Simulation summary

Q: What does CHGNet 0.3.0 (machine-learned potential) give for monoclinic Mo2W3Ta in Cm, monoclinic (-2% [010] uniaxial strain)?
A: The volume per atom is 16.3 Å³/atom.

Task: estimate the PBE result for orthorhombic Co3Er2Si5 in Ibam, orthorhombic.
Answer: volume per atom 14.7 Å³/atom

Task: estimate the PBE result for InAl3P2As2 in Pmm2.
Answer: volume per atom 23.5 Å³/atom

Experimentally, C (Fd-3m) has a volume of 5.67 Å³/atom (diffraction).
Task: estimate the GFN1-xTB (tight binding) result for rhombohedral C in R-3m, rhombohedral (relaxed from R-3m polymorph 1).
Answer: volume per atom 8.7 Å³/atom